{"compound": "Mg1 Mn1 S2", "space_group": "P-6m2", "method": "r2SCAN+rVV10", "net magnetic moment μ [Bohr magnetons per atom]": 0.00}
{"compound": "H4 Ni3 O6", "space_group": "C2/m", "method": "r2SCAN meta-GGA", "largest atomic magnetic moment [Bohr magnetons]": 1.62, "magnetization [T]": 0.00, "magnetic energy difference ΔE = E_other − EFM (lowest-energy other order) [meV per magnetic atom]": -7}
{"compound": "Cu3 Gd2 Li15", "space_group": "P4/mmm", "method": "r2SCAN+rVV10", "ρ_calc [g cm⁻³]": 2.54, "energy relative to competing phases [meV atom⁻¹]": 41, "E_coh per atom [eV/atom]": 2.27, "density of states at the Fermi level [per eV per atom]": 0.45}
{"compound": "Cs2 F5 Ga1", "space_group": "P4/mmm", "method": "HSE06 hybrid DFT", "mean atomic volume [Å^3/atom]": 22.1}
{"compound": "Co1 Mg2 Mn3 O8", "space_group": "C2/m", "method": "r2SCAN meta-GGA", "enthalpy of formation [eV/atom]": -2.19}
{"compound": "Br6 Cs1 Hg2 Li1", "space_group": "P-1", "method": "a fit to the RPA's screening (on r2SCAN's bands)", "screening wave vector [Å⁻¹]": 1.20}
{"compound": "manganese(II,III) oxide", "space_group": "C2/c", "method": "r2SCAN+U", "mean atomic volume [Å^3/atom]": 11.7, "expt.": "Mn3O4 (I41/amd): volume = 11.25 Å³/atom (295 K, diffraction)"}
{"compound": "Cd1 Pt2 Sm2", "space_group": "P4/mbm", "system": "element: H", "method": "GGA-PBE", "remark": "4f levels left out", "average H binding energy at interstitial sites [eV/atom]": 0.12, "volume expansion upon H insertion [%]": 5.7, "number of H atoms inserted per formula unit": 2, "energy of the H-filled structure relative to competing phases [meV atom⁻¹]": 36, "volume increase per H atom [Å^3]": 3.3}
{"compound": "Cs1 K1 Na1 Sb1", "space_group": "P-3m1", "method": "HSEsol", "calculated minimum direct band gap [eV]": 1.02, "calculated Eg^SOC [eV]": 0.84, "ρ_calc [g cm⁻³]": 3.27, "energy relative to competing phases [meV atom⁻¹]": 0}
{"compound": "rutile manganese dioxide", "method": "r2SCANh", "band gap calculated with the r2SCANh hybrid functional [eV]": 1.50, "Eg,dir − Eg (r2SCANh) [eV]": 0.00, "expt.": "band gap = 0.26 eV (β)"}
{"compound": "Ag1 Cr1 F7 Fe1", "space_group": "Cc", "method": "r2SCAN+U", "largest atomic magnetic moment [Bohr magnetons]": 4.03, "magnetization [T]": 0.00, "magnetic energy difference ΔE = E_other − EFM (lowest-energy other order) [meV per magnetic atom]": -48}
{"compound": "As1 Cu2 Mn2 P1", "space_group": "C222", "method": "r2SCAN meta-GGA", "max. AM spin splitting [eV]": 0.60, "average altermagnetic spin splitting [eV]": 0.143, "energy of the lowest non-altermagnetic order relative to the lowest altermagnetic order [meV per magnetic atom]": 10.5}
{"compound": "As1 Br1 Hg3 Se4", "space_group": "P63mc", "method": "HSEsol", "calculated minimum direct band gap [eV]": 2.19, "calculated Eg^SOC [eV]": 1.91, "ρ_calc [g cm⁻³]": 7.24, "energy relative to competing phases [meV atom⁻¹]": -9, "expt.": "band gap = 2.1 eV (optical absorption)"}
{"compound": "Ba2 Pb1 Se4", "space_group": "P21/m", "method": "r2SCAN meta-GGA", "mean atomic volume [Å^3/atom]": 34.2}
{"compound": "Fe1 Ir1 Mn4", "space_group": "Amm2", "method": "r2SCAN meta-GGA", "remark": "the magnetic order is undecided", "net magnetic moment μ [Bohr magnetons per atom]": 0.28}
{"compound": "B1 Li1 O4 Si1", "space_group": "I-4", "method": "r2SCAN meta-GGA", "shear modulus G [GPa]": 69, "tensile modulus [GPa]": 166}
{"compound": "Br2 Cd1 Se1 Sn1", "space_group": "Cmcm", "method": "derived from G0W0 with the Wannier-Mott model (from r2SCAN)", "calculated absolute offset of the optical energy gap from 3.1 eV [eV]": 0.08}
{"compound": "Al1 B1 Ba1 C1 O6", "space_group": "R3c", "method": "GGA-PBE", "mean atomic volume [Å^3/atom]": 12.0}
{"compound": "As2 Cd1 Li2 Mg1", "space_group": "P-4m2", "method": "r2SCAN meta-GGA", "calculated E_gap [eV]": 1.34}
{"compound": "Pb2CuFeO4", "space_group": "C2/c", "method": "r2SCAN meta-GGA", "calculated E_gap [eV]": 1.38}
{"compound": "Be1 Cl3 Li1", "space_group": "C2/m", "method": "r2SCAN0", "mean atomic volume [Å^3/atom]": 20.8}
{"compound": "strontium molybdate", "space_group": "P-4", "method": "PBEsol, quasi-harmonic to first order", "direction-averaged linear CTE at 300 K from PBEsol [×10⁻⁶ K⁻¹]": 14.4, "average linear thermal expansion coefficient from 300 to 1000 K calculated with PBEsol [×10⁻⁶ K⁻¹]": 15.4, "Grüneisen γ (PBEsol, 300 K)": 1.25, "expt.": "SrMoO4 (I41/a): linear thermal expansion coefficient = 11.5 10⁻⁶/K (powder, 298 to 1273 K, high-temperature X-ray diffraction), Grüneisen parameter = 1.034 (Hill average from single-crystal elastic constants, ultrasonic pulse)"}
{"compound": "B4 Ta1 V2", "space_group": "Immm", "method": "GGA-PBE", "mean atomic volume [Å^3/atom]": 9.2}
{"compound": "F8 Ni3", "space_group": "P2", "method": "r2SCAN+U", "largest atomic magnetic moment [Bohr magnetons]": 1.71, "magnetization [T]": 0.00, "magnetic energy difference ΔE = E_other − EFM (lowest-energy other order) [meV per magnetic atom]": -3}
{"compound": "Be3 Tc1 W2", "space_group": "P63/mmc", "method": "r2SCAN meta-GGA", "net magnetic moment μ [Bohr magnetons per atom]": 0.00}
{"compound": "strontium hydroxychloride", "space_group": "P63mc", "method": "r2SCAN+rVV10", "enthalpy of formation [eV/atom]": -2.40}
{"compound": "CsCl-type RbBr", "space_group": "Pm-3m", "method": "DD-RSH-CAM with spin-orbit coupling", "calculated E_gap [eV]": 7.25, "expt.": "RbBr (Fm-3m): band gap = 7.2 eV"}
{"compound": "Ba1 Co1 La1 O4", "space_group": "Cmmm", "method": "r2SCAN meta-GGA", "ρ_calc [g cm⁻³]": 6.87, "E_coh per atom [eV/atom]": 5.79, "density of states at the Fermi level [per eV per atom]": 0.10}
{"compound": "Lu5 Mg24", "space_group": "I-43m", "method": "r2SCAN meta-GGA", "ρ_calc [g cm⁻³]": 3.53, "energy relative to competing phases [meV atom⁻¹]": -3, "E_coh per atom [eV/atom]": 2.19, "density of states at the Fermi level [per eV per atom]": 0.60}
{"compound": "Na1 Nb1 Se2", "space_group": "P63/mmc", "system": "start: r²SCAN", "method": "G₀W₀@r2SCAN", "G0W0-corrected r2SCAN minimum direct band gap [eV]": 1.62, "difference between the direct and fundamental band gaps (G0W0 from r2SCAN) [eV]": 0.62}
{"compound": "Ti3ZnSb2", "space_group": "P-4m2", "system": "(001) surface", "method": "r2SCAN meta-GGA", "E_vac − EF [eV]": 3.57}
{"compound": "Cu2 S3 Te1", "space_group": "Cc", "method": "HSE06 hybrid DFT", "calculated E_gap [eV]": 1.55}